DFT results

[PET-OMat-S+D3(BJ) (machine-learned potential)] ZnIn₂SnO₆ [R-3, No. 148]: modulus of rigidity (Hill average) = 57.69 GPa, aggregate Young's modulus Y (VRH) = 151.2 GPa, elastic constant C11 = 239.5 GPa, elastic constant C12 = 121.0 GPa, elastic constant C13 = 66.48 GPa, elastic constant C33 = 221.2 GPa
[rVV10] PbZnTe₂ [P3m1, No. 156]: modulus of rigidity (Hill average) = 10.22 GPa, aggregate Young's modulus Y (VRH) = 26.89 GPa, elastic constant C11 = 53.99 GPa, elastic constant C12 = 22.78 GPa, elastic constant C13 = 13.22 GPa, elastic constant C33 = 28.48 GPa
[HSE06 hybrid DFT] Si₄GeSn₃ [Cmm2, No. 35]: modulus of rigidity (Hill average) = 45.45 GPa, aggregate Young's modulus Y (VRH) = 111.7 GPa, Poisson's ratio (Hill) = 0.229, hardness (Vickers, empirical estimate) = 6.862 GPa, speed of sound (longitudinal, polycrystalline) = 5.413 km/s, polycrystalline shear wave velocity = 3.209 km/s
[PET-MAD-S 1.6 (machine-learned potential)] Ta₅W₄ [P-3m1, No. 164]: modulus of rigidity (Hill average) = 58.59 GPa, aggregate Young's modulus Y (VRH) = 158.5 GPa, elastic constant C11 = 262.8 GPa, elastic constant C12 = 140.7 GPa, elastic constant C13 = 132.5 GPa, elastic constant C33 = 274.4 GPa
[MACE-MPA-0 (machine-learned potential)] KNa₃H₂O₂Cl₂ [Pm, No. 6]: modulus of rigidity (Hill average) = 9.13 GPa, aggregate Young's modulus Y (VRH) = 24.07 GPa, Γ-point frequency of the computational cell's topmost phonon branch = 3646 cm⁻¹, E_mix (ref. K₂HOCl and Na₂HOCl, both P21/m) = 13.66 meV atom⁻¹, Poisson's ratio (Hill) = 0.318, speed of sound (longitudinal, polycrystalline) = 4.114 km/s
[r2SCAN meta-GGA] AcLu3O6 [Cm]: modulus of rigidity (Hill average) = 48.62 GPa, aggregate Young's modulus Y (VRH) = 131.2 GPa, Γ-point frequency of the computational cell's topmost phonon branch = 612.9 cm⁻¹, E_mix (ref. Ac₂O₃ and Lu₂O₃, both P-3m1) = 43.17 meV atom⁻¹, Poisson's ratio (Hill) = 0.349, speed of sound (longitudinal, polycrystalline) = 4.602 km/s
[PET-OMat-S (machine-learned potential)] Ca₂Pd₃Si [R-3m, No. 166]: modulus of rigidity (Hill average) = 33.88 GPa, aggregate Young's modulus Y (VRH) = 90.33 GPa, elastic constant C11 = 149.8 GPa, elastic constant C12 = 55.79 GPa, elastic constant C13 = 58.45 GPa, elastic constant C33 = 167.6 GPa
[DFT (PBEsol)] ZrTi₂Ni₃Si₃ [P3m1, No. 156]: modulus of rigidity (Hill average) = 95.41 GPa, aggregate Young's modulus Y (VRH) = 240.3 GPa, elastic constant C11 = 297.6 GPa, elastic constant C12 = 100.8 GPa, elastic constant C13 = 102.1 GPa
[PET-OMat-S (machine-learned potential)] Ti₄CN₃ [Pmmm, No. 47]: modulus of rigidity (Hill average) = 173.3 GPa, aggregate Young's modulus Y (VRH) = 426.1 GPa, Poisson's ratio (Hill) = 0.230, speed of sound (longitudinal, polycrystalline) = 9.722 km/s, polycrystalline shear wave velocity = 5.760 km/s, Debye temperature from elastic constants = 888.9 K
[EAM (force field)] W₄CuAl₃ [P3m1, No. 156]: modulus of rigidity (Hill average) = 32.47 GPa, aggregate Young's modulus Y (VRH) = 88.15 GPa, elastic constant C11 = 180.0 GPa, elastic constant C12 = 106.0 GPa, elastic constant C13 = 55.43 GPa, elastic constant C33 = 151.7 GPa
[r2SCAN meta-GGA] CaWO4 [I41/a]: modulus of rigidity (Hill average) = 38.07 GPa, aggregate Young's modulus Y (VRH) = 99.36 GPa, elastic constant C11 = 152.2 GPa, elastic constant C12 = 68.29 GPa, elastic constant C13 = 47.99 GPa, elastic constant C33 = 135.6 GPa [measured: shear modulus 37.4 GPa (scheelite, single crystal, 298 K, isotropic average), Young's modulus 96 GPa, C11 143 GPa (single crystal, 293 K), C12 65.9 GPa (4.2 K, ultrasound velocities), C13 56.17 GPa (300 K, ultrasound velocities), C33 125 GPa (scheelite, single crystal, 298 K)]
[PET-MAD-S 1.6 (machine-learned potential)] TiV₂SiC₄ [Pmm2, No. 25]: modulus of rigidity (Hill average) = 80.43 GPa, aggregate Young's modulus Y (VRH) = 213.5 GPa, Γ-point frequency of the computational cell's topmost phonon branch = 745.2 cm⁻¹, E_mix (ref. TiSi₃C₄ and TiV₃C₄, both Pmm2) = 65.27 meV atom⁻¹, Poisson's ratio (Hill) = 0.327, speed of sound (longitudinal, polycrystalline) = 8.801 km/s
[PET-OMAD-S (machine-learned potential)] rutile GeO2 [P42/mnm]: modulus of rigidity (Hill average) = 128.8 GPa, aggregate Young's modulus Y (VRH) = 325.2 GPa, elastic constant C11 = 282.7 GPa, elastic constant C12 = 179.7 GPa, elastic constant C13 = 164.6 GPa, elastic constant C33 = 528.9 GPa [measured: shear modulus 150.8 GPa (rutile structure, 298 K, isotropic average), Young's modulus 378 GPa (tetragonal), C11 337.2 GPa (rutile structure, 298 K), C12 188.2 GPa (single crystal, ultrasonics), C13 187.4 GPa (single crystal, ultrasonics), C33 599.4 GPa (rutile structure, 298 K)]
[PET-MAD-S 1.6 (machine-learned potential)] Ca2PdH4 [I4/mmm]: modulus of rigidity (Hill average) = 29.53 GPa, aggregate Young's modulus Y (VRH) = 73.16 GPa, elastic constant C11 = 98.06 GPa, elastic constant C12 = 16.87 GPa, elastic constant C13 = 23.64 GPa, elastic constant C33 = 95.72 GPa
[MACE-MPA-0 (machine-learned potential)] LaTaN₂O [Pmc2₁, No. 26]: modulus of rigidity (Hill average) = 96.46 GPa, aggregate Young's modulus Y (VRH) = 243.5 GPa, Poisson's ratio (Hill) = 0.262, speed of sound (longitudinal, polycrystalline) = 5.797 km/s, polycrystalline shear wave velocity = 3.291 km/s, Debye temperature from elastic constants = 456.7 K
[DFT (PBEsol)] GaAlSe₃ [R32, No. 155]: modulus of rigidity (Hill average) = 31.01 GPa, aggregate Young's modulus Y (VRH) = 82.01 GPa, elastic constant C11 = 128.4 GPa, elastic constant C12 = 62.45 GPa, elastic constant C13 = 45.02 GPa, elastic constant C33 = 131.3 GPa